Benchmark for Li2MnO2 (P-3m1)

Lattice constant a. Calculations give 3.169 Å with DFT (PBEsol). Experiment gives 3.195 Å (diffraction).

Lattice constant c. Calculations give 5.234 Å with DFT (PBEsol). Experiment gives 5.303 Å (diffraction).

Volume. Calculations give 9.08 Å³/atom with DFT (r2SCAN), 9.326 Å³/atom with rigid-ion Morse (force field), 9 Å³/atom with r2SCAN+rVV10, 9.609 Å³/atom with SevenNet-l3i5 (machine-learned potential), 9.68 Å³/atom with MACE-MPA-0 (machine-learned potential), 9.16 Å³/atom with r2SCAN+U, 9.34 Å³/atom with DFT (PBE), 8.905 Å³/atom with DFT-LDA, 9.347 Å³/atom with PBEsol+U, 9.103 Å³/atom with DFT (PBEsol), 9.61 Å³/atom with CHGNet 0.3.0 (machine-learned potential), 9.1 Å³/atom with hybrid DFT (HSE06) and 9.842 Å³/atom with vdW-DF. In the lab it is 9.38 Å³/atom (diffraction).